Simulation summary

Crystal	Symmetry	System	Method	Remark	Result	lab value
tetragonal Cr2W3	#123	-	DFT-PBEsol	-	DOS within ~0.2 eV of EF 0.603 states/eV per atom	-
Sr3Ga2P4	C2/c	Hg substituting for Ga, 1 in 8	r2SCAN+SOC	doubtful: it includes the strain energy of another functional's geometry	substitution energy E_sub 1.73 eV	-
monoclinic Zr2YCa3N6	#12	-	PET-MAD-S 1.6 (machine-learned potential)	-	V/N 13.8 Å^3/atom	-
triclinic C3NH5Br	#2	-	HSE06+D3	-	V/N 10.8 Å^3/atom	volume 10.66 Å³/atom (100 K, diffraction)
tetragonal NiLa2N2	#139	neutral vacancy on the Ni sublattice, 25-atom cell, chemical potentials of the pure elements	SevenNet-l3i5 (machine-learned potential)	-	ΔEf 0.50 eV	-
MgZnGa	C2/m	(001) surface, 14.8 Å film	DFT (r2SCAN)	-	DOS within ~0.2 eV of EF 0.273 states/eV per atom	-
TlSe-type In0.5Ga0.5Se	#140	(100) surface plane, thickness t = 12.2 Å	TM	-	DOS within ~0.2 eV of EF 0.169 states/eV per atom	-
orthorhombic La2OSe2	#36	(100) surface plane, thickness t = 4.2 Å	HISS+SOC	-	calculated band-gap energy 3.88 eV	-
tetragonal CuFeO	#129	free-standing 2D crystal, 2-layer stack	DFT (LDA)	not the ground state	E_vac − EF 4.94 eV	-
Ge8Se3STe4	-	sheet	DFT (r2SCAN)	doubtful	E_vac − E_CBM 3.53 eV	-
orthorhombic NbVO4	#35	(100) surface plane, thickness t = 9.9 Å	DFT (r2SCAN)	doubtful: the cell isn't fully relaxed	E_vac − EF 4.57 eV	-
trigonal Zn7HgS6Se2	#156	neutral vacancy on the Zn sublattice (site 6 of 7), calculated in a cell of 48 atoms	mBEEF	doubtful: the moment doesn't fit the electron count, so bands are partly filled on this k-mesh	net magnetic moment of the simulation cell (spin only) 0.743 μB; maximum atom-resolved spin moment 0.069 μB	-
monoclinic Zn2PbCs2S4	#12	(010) surface plane, thickness t = 4.0 Å	DFT-PBEsol	-	calculated band-gap energy 2.19 eV	-
ScGe2	Cmcm	(100) surface, 5.8 Å film	DFT-PBEsol	-	mean distance to the closest neighbouring atom 2.683 angstrom; geometric slab thickness excluding atomic radii 4.337 angstrom; shortest interatomic distance 2.598 angstrom	-
tetragonal Au5MgSr	#119	(100) surface plane, thickness t = 7.1 Å	HSE12	doubtful: it includes the strain energy of another functional's geometry	surface formation energy 0.90 J/m2	-
cubic MnCsCl3	#221	neutral O interstitial, 30-atom cell, chemical potentials of the pure elements	DFT-PBEsol	-	ΔEf 0.88 eV	-